Calculated properties

DFT (r2SCAN) gives BeSiO$_3$ (R-3, rhombohedral) a volume per atom of 8.0 Å^3/atom. r2SCAN+rVV10 predicts that Zn$_2$MnWS$_6$ (C2, monoclinic) has a density ρ of 4.12 g/cm3, a decomposition energy (negative if stable) of 232 meV atom⁻¹ and a cohesive energy of the solid of 4.04 eV atom⁻¹. DFT (r2SCAN) predicts that CdSc2S4 (Imma) has a shear modulus of elasticity of 37.5 GPa and a modulus of elasticity of 94.9 GPa. DFT (r2SCAN) gives NbSiO$_4$ (Pnma, orthorhombic) a net spin moment of 0.00 μB/atom. DFT (r2SCAN) gives MnO$_3$ (R-3c, rhombohedral) a site magnetic moment (max.) of 2.19 Bohr magnetons, a saturation magnetization of 0.31 T and a Fermi-level spin polarization magnitude of 100 %. DFT (r2SCAN) gives the (102) surface of YPaOs (Pnma) a vacuum work function of 3.04 eV. r2SCAN+rVV10 gives PtC (P2$_1$/m, monoclinic) an E$_f$ of 0.08 eV atom⁻¹. DFT (r2SCAN) gives Fe$_3$Ni$_2$Si$_3$ (P6$_3$/mcm, hexagonal) a K$_0$ of 194 GPa. r2SCAN+rVV10 predicts that TbTiVN$_4$ (Pna2$_1$, orthorhombic) (remark: 4f moments left out) has a net spin moment of 0.00 μB/atom. r2SCAN+rVV10 predicts that Al$_2$HfSe$_5$ (C2/m, monoclinic) has an E$_f$ of -1.19 eV atom⁻¹. GW (G0W0@r2SCAN) gives TiGeF$_6$ (P2$_1$3, cubic) (start: r²SCAN) a calculated VBM–CBM gap of 7.39 eV. DFT (r2SCAN) gives LaNiSi (P-6m2, hexagonal) a volume per atom of 20.6 Å^3/atom. DFT (r2SCAN) predicts that the (103) surface of TiNbMn4Sb2 (P4/mmm) has a γ$_{surf}$ of 1.16 J/m2. DFT (r2SCAN) gives Co$_2$NiAl$_4$ (I4/mmm, tetragonal) (remark: the magnetic order is undecided) a net spin moment of 0.00 μB/atom. DFT (r2SCAN) predicts that CaAs2P (P-1) has a K$_0$ of 48 GPa. In the lab, BaZrS3 (Pnma) shows a band gap of 1.7 eV (distorted perovskite, powder, photoluminescence and diffuse reflectance). G0W0 with spin-orbit coupling predicts that GdFeO3-type BaZrS$_3$ has a calculated VBM–CBM gap of 2.04 eV. DFT (r2SCAN) predicts that VCo3Pd2 (C2/m) (remark: the magnetic order is undecided) has a net spin moment of 0.00 μB/atom. r2SCAN+rVV10 gives Sr2As3O9I (P-3) a K$_0$ of 56 GPa. r2SCAN+rVV10 predicts that Cr$_2$NbN$_2$ (P-3, trigonal) has a K$_0$ of 162 GPa. DFT (PBEsol) gives K$_2$CoP (Amm2, orthorhombic) a shear modulus of elasticity of 12 GPa and a modulus of elasticity of 31 GPa. r2SCAN+U gives the (110) surface of Al2VO4 (P4122) a γ$_{surf}$ of 1.71 J/m2. DFT (r2SCAN) gives RbAgSnBi2 (P3m1) a net spin moment of 0.00 μB/atom. hybrid DFT (HSE06) predicts that MgIn$_2$Se$_4$ (I-4, tetragonal) has an E$_f$ of -0.89 eV atom⁻¹. DFT (r2SCAN) predicts that ScIrO$_4$ (I4$_1$md, tetragonal) has a volume per atom of 11.4 Å^3/atom. DFT (r2SCAN) predicts that Fe$_3$Co$_3$Rh$_2$ (Amm2, orthorhombic) has an E$_f$ of -0.12 eV atom⁻¹. DFT (r2SCAN) predicts that Ga7RuO7 (P21/c) (no spin) has an E$_f$ of -1.66 eV atom⁻¹. In the lab, BaSiF6 (R-3m) shows a formation enthalpy of -2952 kJ/mol (standard-value table reproduced from Lange's Handbook). the RPA on formation and cohesion (on r2SCAN's orbitals) gives BaSiF$_6$ (R-3m, rhombohedral) a RPA formation energy of -3.78 eV atom⁻¹ and a RPA atomization energy per atom of 5.11 eV atom⁻¹. r2SCAN+rVV10 predicts that HgNiSe$_2$ (P1, triclinic) has a density ρ of 8.27 g/cm3, a decomposition energy (negative if stable) of 33 meV atom⁻¹, a cohesive energy of the solid of 3.06 eV atom⁻¹ and a DOS at E$_F$ of 0.20 per eV per atom. DFT (r2SCAN) gives GaTiN (P3m1, trigonal) a volume per atom of 12.9 Å^3/atom. DFT (r2SCAN) gives Li$_2$MoTe$_3$ (Amm2, orthorhombic) a density ρ of 5.34 g/cm3, a decomposition energy (negative if stable) of 202 meV atom⁻¹, a cohesive energy of the solid of 3.15 eV atom⁻¹ and a DOS at E$_F$ of 0.23 per eV per atom. DFT (r2SCAN) gives RbPO$_3$ (Cmcm, orthorhombic) a density ρ of 3.33 g/cm3, a decomposition energy (negative if stable) of 197 meV atom⁻¹ and a cohesive energy of the solid of 4.78 eV atom⁻¹. r2SCAN+rVV10 predicts that ZnMn$_3$Te$_4$ (I-42m, tetragonal) has a volume per atom of 30.2 Å^3/atom.